Crystal	Symmetry	System	lab value	Functional	Volume [Å³ per atom]
CoFe6Ni2Pt	P4mm, no. 99	-	-	DFT (PBEsol)	11.5
NbO6Pb2Zr	P4/mmm, no. 123	-	-	DFT (PBEsol)	13.7
SSeTe2Zn4	Cm, no. 8	-	-	Stillinger-Weber (force field)	25.0
GaInN3Sc	Imm2, no. 44	+2.4% biaxial strain in the (001) plane	-	optB88-vdW	14.5
GeO8Sn3	Pmm2, no. 25	-	-	MACE-MPA-0 (machine-learned potential)	11.9
Co4HfSi4Ta	Cmmm, no. 65	-	-	PET-OMat-S (machine-learned potential)	13.1
GeO8Zr3	I-42m, no. 121	-	volume 10.91 Å³/atom (diffraction)	DFT (PBE)	11.2
InCu7O4	P2/m	-	-	DFT (PBEsol)	13.7
α-Ga2O3	R-3c	+1% uniaxial strain along [0001]	unstrained Ga2O3 (C2/m): volume 10.44 Å³/atom (273 K, diffraction)	DFT-LDA	9.6
Ge3N8Si3	C2, no. 5	-1.2% biaxial strain in the (010) plane	-	DFT (PBE)	10.5
Ga5SbP6	P3m1	-	-	GFN1-xTB (tight binding)	23.2
GeIn2MgO6	P-6m2, no. 187	at 2 GPa	-	PET-OMAD-S+D3(BJ) (machine-learned potential)	11.5
indium(II) telluride (InTe)	P63/mmc, no. 194	-	InTe (Fm-3m): volume 29.22 Å³/atom (diffraction)	PBEsol+D3(BJ)	32.7
aluminium trichloride (AlCl3)	C2/m, no. 12	-	volume 22.09 Å³/atom (diffraction)	PBE+D3(BJ)	22.4
orthorhombic strontium dihydride	-	-	volume 14.93 Å³/atom (293 K, diffraction)	DFT (PBE)	14.9
antifluorite Mg2Ge	Fm-3m	-	-	AM05	21.9
titanium trialuminide (TiAl3)	Pmm2, no. 25	-	-	PET-OMat-S (machine-learned potential)	16.3
AlAsInP	P3m1, no. 156	-1.6% biaxial strain in the (0001) plane	-	PET-OMAD-S (machine-learned potential)	23.5
AgCCd2Cl	Imma, no. 74	Ima2 order	-	PET-OMAD-S (machine-learned potential)	17.8
FeNi2Pt	Pmmm, no. 47	-	-	DFT (PBEsol)	11.9
NiPd2Rh	Pmm2, no. 25	-	-	PET-OMat-S (machine-learned potential)	14.0
anti-NiAs-type niobium(III) nitride	-	-	volume 10.55 Å³/atom (diffraction)	optB88-vdW	10.8
AgCsF3	I4/mcm, no. 140	+2.4% biaxial strain in the (001) plane	unstrained AgCsF3 (I4/mcm): volume 17.94 Å³/atom (diffraction)	DFT (PBEsol)	17.7
C3NbTa2	P-3m1, no. 164	-	-	PET-OMat-S (machine-learned potential)	11.3
Al2O6ScY	P21/c, no. 14	-	-	PET-OMAD-S+D3(BJ) (machine-learned potential)	11.1
BIr3Li3Zr2	R3m, no. 160	-2.25% uniaxial strain along [0001]	-	DFT (PBEsol)	13.6
Li2MnO2F	Cc	-2% biaxial strain in the (001) plane	-	CHGNet 0.3.0 (machine-learned potential)	9.1
Cs2K2Mn3O6	C2/m, no. 12	-	-	PBE+U	22.2
Ga2In2SeTe3	Fmm2, no. 42	+3% biaxial strain in the (100) plane	-	DFT (r2SCAN)	31.7
C3GeMo3Sn	P3m1, no. 156	at 10 GPa	-	DFT (PBE)	14.7
Au2CoCu	C2/m, no. 12	-	-	EAM (force field)	14.4
C2Si3Sn	P3m1, no. 156	at 4 GPa	-	rev-vdW-DF2	14.1